DFT results

## AlGa<sub>3</sub>O<sub>6</sub> (R3), +4.5% biaxial strain in the (0001) plane
GFN1-xTB (tight binding) results
volume: 10.9 Å³ per atom

## VGaS<sub>2</sub>Se<sub>2</sub> (P-6m2)
PBE+D3(BJ) results
volume: 18.5 Å³ per atom

## ZnMnTe<sub>2</sub> (Cm)
MACE-MPA-0 (machine-learned potential) results
volume: 31.4 Å³ per atom

## H2CdGeO4 (Pm), -1% biaxial strain in the (001) plane
MACE-MPA-0 (machine-learned potential) results
volume: 9.3 Å³ per atom

## W<sub>4</sub>S<sub>3</sub>Se<sub>5</sub> (Cm)
CHGNet 0.3.0+D3(BJ) (machine-learned potential) results
volume: 19.0 Å³ per atom

## NbPb<sub>2</sub>ScO<sub>6</sub> (Pmm2), -1.5% biaxial strain in the (010) plane
PBE results
volume: 14.2 Å³ per atom

## Al<sub>3</sub>Ga<sub>5</sub>Se<sub>6</sub>S<sub>2</sub> (P3m1), -1% biaxial strain in the (0001) plane
SevenNet-0+D3(BJ) (machine-learned potential) results
volume: 23.6 Å³ per atom

## Al<sub>2</sub>Cr<sub>3</sub>Ta<sub>5</sub>C<sub>6</sub> (P3m1)
PET-OMat-S (machine-learned potential) results
volume: 12.0 Å³ per atom

## ZnMgO<sub>2</sub> (R3m), +0.8% biaxial strain in the (0001) plane
PET-MAD-S 1.6 (machine-learned potential) results
volume: 11.9 Å³ per atom

## CdZnSe2 (P3m1)
CHGNet 0.3.0 (machine-learned potential) results
volume: 26.6 Å³ per atom

## Al<sub>3</sub>Ga<sub>2</sub>P<sub>4</sub>As (Imm2)
PBEsol results
volume: 20.8 Å³ per atom

## inverse spinel Ga<sub>2</sub>MgO<sub>4</sub> (Imma), -0.8% uniaxial strain along [010]
GFN1-xTB (tight binding) results
volume: 10.6 Å³ per atom

## KBiHf2O6 (Pmm2), +3% uniaxial strain along [010]
SCAN results
volume: 14.0 Å³ per atom

## BiAgO<sub>2</sub> (P4mm), at 1.5 GPa
AM05 results
volume: 14.7 Å³ per atom

## half-Heusler SnNiHf (F-43m)
PBE results
volume: 19.1 Å³ per atom
measured: volume 18.76 Å³/atom (diffraction)

## InP (R-3m)
r2SCAN+D3(BJ)+SOC results
volume: 25.5 Å³ per atom
measured: InP (F-43m): volume 25.27 Å³/atom (diffraction)

## PdPtMg<sub>2</sub> (Fm-3m)
rSCAN results
volume: 15.5 Å³ per atom

## NbTaP<sub>2</sub> (Pmm2)
optB88-vdW results
volume: 16.2 Å³ per atom

## C15 Pd<sub>2</sub>Ca (Fd-3m), at 6 GPa
PBEsol results
volume: 17.5 Å³ per atom

## Co<sub>3</sub>RuSi<sub>8</sub> (Cmmm), -2.25% biaxial strain in the (001) plane
GFN1-xTB (tight binding) results
volume: 14.1 Å³ per atom

## Rb<sub>2</sub>SiBrI<sub>5</sub> (I4mm)
PBEsol results
volume: 37.7 Å³ per atom

## monoclinic Au1 Br2 Cl1 Cs1 (Cm)
MACE-MPA-0 (machine-learned potential) results
volume: 36.4 Å³ per atom

## AuBS<sub>2</sub> (P3m1)
r2SCAN results
volume: 16.2 Å³ per atom

## BaSrHf2O6 (P4/mmm), +1% uniaxial strain along [110]
PBE results
volume: 14.5 Å³ per atom

## InGa3N2As2 (Pm)
r2SCAN results
volume: 17.9 Å³ per atom

## Sn<sub>3</sub>GePb<sub>3</sub> (Cm)
PBEsol results
volume: 35.3 Å³ per atom

## Al<sub>4</sub>W (Cm), +0.5% uniaxial strain along [001]
PET-OMAD-S (machine-learned potential) results
volume: 15.9 Å³ per atom

## In<sub>3</sub>GaZn<sub>2</sub>O<sub>8</sub> (R-3m)
r2SCAN results
volume: 12.2 Å³ per atom

## Mo<sub>2</sub>Ta<sub>2</sub>Se<sub>7</sub>Te (P3m1)
PBE+D3(BJ) results
volume: 21.1 Å³ per atom

## 39R-SiC, +2.25% uniaxial strain along [0001]
PBEsol results
volume: 10.5 Å³ per atom
measured: unstrained SiC (P3m1): volume 10.34 Å³/atom (diffraction)

## Al<sub>3</sub>Ga<sub>2</sub>Sb<sub>5</sub> (I-4m2)
r2SCAN results
volume: 29.3 Å³ per atom

## SnGeO<sub>4</sub> (P321), at 0.5 GPa
rigid-ion Morse (force field) results
volume: 22.9 Å³ per atom